At the HSE06 level, monoclinic BiCa4I5 in No. 12 shows a formation energy of -1.61 eV per atom. According to r2SCAN+U, MnTa2O6 in P42/mnm has a volume of 11.8 Å³ per atom. In experiments on MnTa2O6 (Pbcn), the volume is 11.71 Å³/atom (diffraction). According to Boltzmann equation in r2SCAN+rVV10, orthorhombic ZnNa2Se2 in No. 72 has a share of the lattice thermal conductivity that is tunnelling between modes at 300 K by the Boltzmann equation in r2SCAN of 14.43 %, a ratio of the best direction's lattice thermal conductivity to the worst's at 300 K by the Boltzmann equation in r2SCAN of 1.48, a lattice thermal conductivity in its worst direction at 300 K by the Boltzmann equation in r2SCAN of 1.04 W/(m K), a mean width of the phonons, as a share of their frequency, at 300 K by the Boltzmann equation in r2SCAN of 5.19 % and a mean lattice thermal conductivity at 300 K by the Boltzmann equation in r2SCAN of 1.31 W/(m K). According to r²SCAN, rhombohedral nickel orthotellurate (Ni3TeO6) in No. 146 has a bulk modulus of 186 GPa.